LiTiRhPb in F4̄3m / LDA (VWN) / calculated smallest direct gap: 1.382 eV
SnBiSe₃ in R3̄ / r²SCANh / calculated smallest direct gap: 0.806 eV
InSeBr in P6₃mc / HSE06+D3 / calculated smallest direct gap: 2.673 eV
Zn₂Sc₃AlO₈ in R3̄m, at the lattice parameters of Zn₂Ga₃AlO₈ / HSEsol / calculated smallest direct gap: 5.438 eV
W₃CrO₁₂ in Cm, (001) in-plane biaxial strain of +1% / rev-vdW-DF2 / calculated smallest direct gap: 1.295 eV
CdGe₂O₅ in P1̄ / HSE06 / calculated smallest direct gap: 3.705 eV
C₂₀H₁₄N₄ in P1̄, at p = 3 GPa / PBEsol+D3(BJ) / calculated smallest direct gap: 1.916 eV
Mg2Zn5Se2Te5 in R3m / r²SCAN / calculated smallest direct gap: 1.057 eV
LaCu2BiO2Se2 in P4mm / HSE06 / calculated smallest direct gap: 1.218 eV / hole mass (harmonic mean over directions): 1.047 m_e
Na₂La₂SbCl₅ in I4/mmm / r²SCAN+D3(BJ) / calculated smallest direct gap: 0.277 eV
Pb₅ZnSTe₅ in P3m1, at the lattice parameters of Hg₅ZnSTe₅ / r²SCAN (remark: doubtful: the gap is so narrow that the bands may be crossed or inverted) / calculated smallest direct gap: 0.433 eV
C₆H₁₁NO₂ in Pna2₁, at p = 2 GPa / r²SCAN / calculated smallest direct gap: 5.228 eV
Ca2PtO4 in Cmmm, at 3 GPa / HSE06 / calculated smallest direct gap: 3.482 eV
In₅As₃S₃ in Pmm2, (010) in-plane biaxial strain of +1.2% / r²SCAN / calculated smallest direct gap: 0.664 eV
Cu2CdGeSe2Te2 in Fmm2, -2.4% uniaxial strain along [100] / LAK / calculated smallest direct gap: 0.201 eV
CrVO4-type GaPO4 in Cmcm / evGW0@r²SCAN / calculated smallest direct gap: 6.778 eV; vs measured: GaPO4 (P3121): band gap = 7.1 eV
AgBC₄P₄ in P4̄3m / GW (G0W0@HSE06) / calculated smallest direct gap: 5.617 eV / median energy of the optical transitions: 7.515 eV
TaCl3Br in C2/m / M06-SX / calculated smallest direct gap: 2.464 eV
Bi₃NbO₇ in C222₁, under biaxial strain of +2.4% in the (010) plane, other dimensions fixed / r²SCAN / calculated smallest direct gap: 2.450 eV
KLaBr₄ in P4/mmm / r²SCAN / calculated smallest direct gap: 3.048 eV
C4H12F4O2S2Sn2 in P-1, at 4.5 GPa / r²SCAN+rVV10 / calculated smallest direct gap: 4.206 eV
RbLiHgTe2 in I-4m2 / LC-ωPBE / calculated smallest direct gap: 5.831 eV
AgInS₂ in R3̄m, at p = 4 GPa / vdW-DF2 (remark: doubtful: the gap is so narrow that the bands may be crossed or inverted) / calculated smallest direct gap: 0.160 eV; vs measured: AgInS2 (chalcopyrite, I-42d) at ambient pressure: band gap = 1.9 eV (298 K, low-temperature form)
Sr₂TaNO₃ in Immm, under biaxial strain of +3% in the (001) plane, other dimensions fixed / RS-DDH / calculated smallest direct gap: 1.922 eV
C₂₂F₁₄ in P2₁/c / r²SCAN+D3(BJ) / calculated smallest direct gap: 0.445 eV; vs measured: C22F14 (P21/c): optical gap = 1.78 eV (film, spectroscopic ellipsometry)
Hg2GeSiP4 in I-4 / r²SCAN / calculated smallest direct gap: 1.001 eV
Rb2YBiS4 in P2/m / vdW-DF3-opt1 / calculated smallest direct gap: 2.181 eV
ordered Cd₀.₃₇₅Hg₀.₆₂₅O in P1, at p = 6 GPa / evGW0@PBEsol / calculated smallest direct gap: 1.385 eV
BaAg₂SiSe₂Te₂ in Fmm2, uniaxial strain ε = +2% along [001] / HSE06 / calculated smallest direct gap: 1.536 eV / energy relative to the unstrained cell: 0.738 meV/atom / uniaxial stress, positive in tension: 0.409 GPa
ZnO2 in Pa-3, +3% uniaxial strain along [110], other dimensions held / PBEsol / calculated smallest direct gap: 2.272 eV
AgCd2InSe4 in Cm / r²SCAN / calculated smallest direct gap: 0.168 eV
Zr₄SnS₁₀ in C2/m / LDA / calculated smallest direct gap: 0.948 eV